Calculated properties

- hydrogen-free a-SiOC containing 9 at.% carbon (Si42C10O64 cell), one HCl molecule, at one cell's bottleneck, in a ring of 9 Si and 9 O atoms, centred 2.43 Å from the nearest atom of the undisturbed glass, closest contact H to O 2.16 Å: transition-state theory on r2SCAN+rVV10 (remark: not checked against measurements; the glass is a bond-switching model; for the intact gas, which may also react with the glass; the top is approximate, as no saddle converged; uncertain by an order of magnitude or more; a real film may be far more permeable) log_10 of the 200 °C dilute-gas permeability through that cell, expressed in mol s⁻¹ m⁻¹ Pa⁻¹ -22.2, log_10 of the 400 °C dilute-gas permeability through that cell, expressed in mol s⁻¹ m⁻¹ Pa⁻¹ -20.1, log_10 of the 900 °C dilute-gas permeability through that cell, expressed in mol s⁻¹ m⁻¹ Pa⁻¹ -17.8
- beta-silicon nitride in P63/m, No. 176, (O_i–C_Si) defect complex, charge -1, spin 1/2, about C1 symmetry, nucleus: Si with 4 N at 1.71 to 1.75 Å, 1.71 Å from the atom with the most spin: DD-PBE0 on HSE06 geometries (remark: this charge is never the stable one; the isotropic part lacks core polarization) ²⁹Si isotropic hyperfine coupling constant 32.9 MHz, silicon-29 dipolar hyperfine coupling constant (A∥ − A_iso)/2 -0.80 MHz
- aqueous H2O2/H3O⁺ oxidation of the Si-Ge bond in the SiGe model cluster SiH2(GeH3)-GeH3, 3 further explicit waters, etchant at 1 mol/L, its parts already together, one-step oxidation: PBE0-D3(BJ)/SMD//B3LYP-D4 (remark: this method missed its lab check; ωB97M-V's barriers for Ge and SiGe are far above those from measured etch rates) Gibbs free energy barrier at 25 °C (largest rise from the reactants or any preceding minimum) 121.4 kJ/mol, log10 of the per-bond transition state theory rate in s⁻¹ at 25 °C with 1 M preformed etchant complex -8.5
- gas-phase dissociative ionization e⁻ + Ru(PhEt)(chd) → Ru(chd)⁺ + PhEt + 2 e⁻, PhEt: ethylbenzene, chd: 1,3-cyclohexadiene: PBE0-D3(BJ)//ωB97X-D3(BJ) (remark: not checked against measurements) Eth (thermochemical, 0 K) 9.18 eV
- amorphous InGaZnO4 of low density (5.24 g/cm³), Zn atom (bonded to 4 O at 1.89 to 2.31 Å), defect-free, quenched sample 8: r2SCAN with semicore states (remark: such values missed their lab check; a learned potential made the glass; the sign means little, as η is near 1) ⁶⁷Zn NMR quadrupolar coupling parameter C_Q 36.9 MHz
- Si-Si scission by HF(aq) (Si model cluster: Si(OH)3-SiH3), 4 further explicit waters, etchant at 1 mol/L, associative path: r2SCAN-D4/SMD//B3LYP-D4 (remark: this method missed its lab check; the change with temperature is unreliable) log10 of the per-bond transition state theory rate in s⁻¹ at 80 °C in 1 M etchant 1.9
- gas-phase reaction RuO4 + SiH3NHSiH3 → RuO3(N(SiH3)2)(OH), second reactant: a molecular model of an imide bridge; surface modeled: silicon nitride: ωB97M-V//ωB97X-D3(BJ) (remark: spin-contaminated) Eckart tunneling correction factor for the highest transition state at 100 °C 4.1, Eckart tunneling correction factor for the highest transition state at 200 °C 2.4, Eckart tunneling correction factor for the highest transition state at 300 °C 1.8, Eckart tunneling correction factor for the highest transition state at 400 °C 1.5
- ligand redistribution CuCl(g) + AlI3(g) → CuI(g) + AlClI2(g): ωB97X-D3(BJ) entropy of reaction at 298 K and 1 bar 11.3 J/(mol K), vibrational zero-point term in ΔrH 0.8 kJ/mol
- amorphous In-Ga-Zn oxide (In:Ga:Zn = 3:1:1), Ga atom (bonded to 4 O at 1.83 to 1.89 Å) (the higher in coupling of 2 such), defect-free, quenched sample 1: LAK on r2SCAN geometries (remark: such values missed their lab check; a learned potential made the glass) gallium-71 quadrupolar coupling C_Q 22.3 MHz
- ordered Ga0.125Al0.875N in Cm, No. 8, Cr_Ga, an ordered alloy: r2SCAN d_min(Cr–N), q = +3 1.76 angstrom, Cr displacement from the ideal lattice site, charge state +3 0.02 angstrom, d_min(Cr–N), q = +2 1.81 angstrom, Cr displacement from the ideal lattice site, charge state +2 0.03 angstrom, d_min(Cr–N), q = +1 1.87 angstrom, Cr displacement from the ideal lattice site, charge state +1 0.03 angstrom
- unfunctionalized Cu2O(111), ordered monolayer of the carboxylic acid C12H24O3 (R-COOH → RCOO* + H*, R = 11-hydroxyundecyl, H* on a surface anion), 4.84 molecules per nm², 3 per cell: r2SCAN+rVV10 on rev-vdW-DF2 geometries (remark: not checked against measurements; a non-stoichiometric surface may be more stable; not every molecule is bonded to the surface; protons moved, so the layer isn't quite the equation's product; includes a rearrangement of the surface) energy of reaction per attached molecule starting from the unfunctionalised substrate and the gas (negative if downhill) -2.37 eV
- gaseous AlCl2(NEt2), name: dichloro(diethylamido)aluminium: ωB97X-D3(BJ) ZPE 3.915 eV
- solution-phase reaction HF + Si(OH)2(OSiH3)(CH2NH2) → SiF(OH)2(CH2NH2) + SiH3(OH) (solvent: water), undissociated molecules at 1 mol/L in pure water, no explicit solvent: DLPNO-CCSD(T)/CBS//B3LYP-D4 plus ωB97M-V/SMD solvation (remark: checked against only a few measurements; the continuum hydrates HF too weakly) reaction Gibbs energy ΔrG at 25 °C -38.1 kJ/mol
- adsorbed Co cluster of size n = 3 on Ta(110), lowest form found, unreacted with the surface: r2SCAN+rVV10 (remark: this method missed its lab check; the reference is hcp Co, though this method puts fcc lower) per-atom energy with the bulk metal as zero 0.23 eV
- thermal ALD Rh on Rh(111), pulse sequence Rh(C5H5)(CO)2 → CH3OH, doses: 10 Pa for 2 s then 100 Pa for 10 s, with 5 s purges: a mean-field microkinetic model on optB88-vdW//rev-vdW-DF2 (worse than guessing on published processes) (remark: this model missed its lab check; the model has no sink for the precursor's carbon, so any that stays limits growth; no growth of Rh, with solid C favoured; that may be false, as this functional puts deposition too far uphill) net per-cycle Rh growth at 100 °C 0.00 atoms/nm², net per-cycle Rh growth at 200 °C 0.00 atoms/nm², net per-cycle Rh growth at 300 °C 0.00 atoms/nm², net per-cycle Rh growth at 400 °C 0.00 atoms/nm²
- O-vacancy defect near the interface between Al2O3 and Si(001), 1.4 Å into the amorphous Al2O3 from interface 1, the upper (001) face of Si against Al2O3, at a site bonded to 2 Al + 1 Si, Fermi level at the VBM of Si, against O2 molecules: r2SCAN (remark: one site in one model; not checked against measurements) E_f (q = +1) 5.28 eV
- clean Mo(110), bis(ethylcyclopentadienyl)ruthenium adsorbed on a full inhibitor layer of 3-hexyne (bound by hexyne → C6H9* + ½ H2; 3.3 per nm²), 1.54 nm² cell: r2SCAN+rVV10 d_min(Ru_molecule–H_inhibitor) 3.15 angstrom, vertical position of the precursor's Ru atom relative to the topmost non-hydrogen atom of the unperturbed layer, positive above 3.1 angstrom, q_Bader of the adsorbed molecule 0.00 e
- orthorhombic lanthanum gallate in Pnma, No. 62: PBEsol (remark: this method missed its lab check) theoretical bandgap energy 3.65 eV; vs experiment: band gap 4.4 eV
- Si(100)-(2×1) slab fully H-capped at the dimers, one H per dimer atom, etch step (*Si)2SiH2 + H(g) → (*Si)SiH3 + *Si• (H• breaking the Si-Si back bond; once the site has reacted with 1 H2), 1.18 nm² cell: HSE06-D3(BJ)//r2SCAN+rVV10 with a ωB97M-V cluster correction (remark: not checked against measurements) ΔE_rxn (separated reactants → product) -1.06 eV
- dipolar dissociation (DD) channel e⁻ + SiH2F → F⁻ + [SiH2]⁺ + e⁻ (gas phase): r2SCAN-D4//ωB97X-D3(BJ) (remark: not checked against measurements) Eth (thermochemical, 0 K) 11.26 eV
- the aqueous cleavage of the Si-Ge bond of SiH2(OH)-Ge(SiH3)3 (a cluster model of SiGe) by HF, 3 further explicit waters, etchant at 1 mol/L, associative path: ωB97M-V/C-PCM//B3LYP-D4 (remark: this method missed its lab check; ωB97M-V's barriers for Ge and SiGe are far above those from measured etch rates) Gibbs free energy barrier at 25 °C (largest rise from the reactants or any preceding minimum) 66.2 kJ/mol, log10 of the per-bond transition state theory rate in s⁻¹ at 25 °C in 1 M etchant 1.2
- interstitial Mo in amorphous TiO2, charge +3, Fermi level at mid-gap, mean over cells' lowest sites: HSE06 on r2SCAN geometries (remark: not checked against measurements; a learned potential made the glass) dissolution energy with respect to a free Mo atom -8.49 eV
- nickel disilicide in Fm-3m, No. 225, free-standing (100) nanofilm (thickness 2.87 nm), 21 atomic layers, both faces Si-terminated: PBEsol on rescaled r2SCAN geometries (remark: not checked against measurements) excess energy with respect to bulk at 0 K with diamond-cubic silicon as the reference for surplus atoms 0.084 eV/atom, surface energy per nominal area at 0 K (excess atoms referenced to diamond-cubic Si) 1.49 J m-2
- orthorhombic-phase (100) Hf0.5Zr0.5O2 on top of a-SiO2, O atom (bonded to 1 Si at 1.60 Å and 1 Zr at 2.04 Å with an angle of 103°; 0.9 Å into the amorphous SiO2 from the interface) in a stack: PBEsol ΔSCF on HSE06 geometries (remark: atoms' shifts narrowly missed their lab check; one small model of the interface; the alloy is an ordered stand-in; includes this model's interface dipole) O 1s XPS chemical shift referenced to the mean line in the interior of the orthorhombic Hf0.5Zr0.5O2 -0.38 eV, initial-state part of the O 1s shift (relative to the mean line inside the orthorhombic Hf0.5Zr0.5O2) -1.04 eV, final-state (screening) part of the O 1s shift (relative to the mean line inside the orthorhombic Hf0.5Zr0.5O2) 0.66 eV
- formation of [TiOCl4]²⁻ from [TiOCl3(OH)]²⁻, Cl⁻ and H⁺ in aqueous solution with release of H2O: r2SCAN-D4/SMD//B3LYP-D4 with no outer waters and a literature proton hydration energy (remark: not checked against measurements, and ωB97M-V/SMD's mean absolute error on binding constants is 8.1 log units) logarithm of the equilibrium constant (log_10 K) at 25 °C 9.2
- gaseous RuI2: ωB97M(2)//PBE0-D3(BJ) (remark: spin-orbit coupling is treated only roughly) energy of the broken-symmetry triplet relative to the quintet 84.1 kJ/mol
- tBuNH2 adsorbed on bare RuAl(110), coverage 1.00 per nm², intact: r2SCAN+rVV10 surface distortion energy 0.09 eV, adsorbate contribution to the deformation energy 0.07 eV, interaction energy of adsorbate and substrate frozen in their adsorbed geometries -1.64 eV, nonlocal dispersion contribution to the adsorption energy -0.41 eV
- SiCl2 adsorbed on Si-terminated ZrSi2(021) (axes c < a < b): RPBE//rev-vdW-DF2 (remark: the same calculation in rev-vdW-DF2 missed its lab check on binding energies) harmonic ΔG_ads at 200 °C, 10 Pa -0.38 eV, harmonic ΔG_ads at 300 °C, 10 Pa -0.12 eV, harmonic ΔG_ads at 400 °C, 10 Pa 0.13 eV
- intermediate in the aqueous cleavage of the Si-O bond of Si(OH)3-OAl(OH)2(H2O) (a cluster model of a silicate of Al) by F⁻, 3 further explicit waters, etchant at 1 mol/L, associative path; at this point: adduct: B3LYP-D4/C-PCM Si–O(leaving group) distance 1.845 angstrom, new Si–F bond length 1.725 angstrom, bond angle between the newly attached and departing groups 177 deg
- tungsten disilicide in I4/mmm, No. 139, Ni hopping between interstitial positions: RPBE on r2SCAN geometries (remark: not checked against measurements; a lower path may be missing) in-plane migration barrier, (001) plane 3.68 eV, Em (3D), upper bound 3.85 eV
- α-cristobalite SiO2(101) with an F coverage of 4.9 nm⁻², etch step (*O)SiF3 + *Si-F → *O-*Si + SiF4(g) (SiF4 leaving, with a neighbour's F; once the site has reacted with 2 HF), 1.63 nm² cell: ωB97M-V//r2SCAN+rVV10 with a CCSD(T) cluster correction (remark: r2SCAN+rVV10 missed its lab check on desorption) overall reaction energy to the desorbed products 2.99 eV, energy to desorb the gaseous product 0.29 eV
- monoclinic zirconium dioxide, (H_i–C_O) defect complex, charge -1, on the O site with 4 Zr at 2.15 to 2.27 Å, atom: Zr with 6 O at 2.04 to 2.34 Å, 1 C at 2.19 Å and 1 H at 2.22 Å, 2.2 Å from the defect: PBEsol ΔSCF on r2SCAN geometries (remark: such values missed their lab check, which had only other elements) Zr 3d core-level shift (CLS) referenced to the ideal bulk crystal -0.92 eV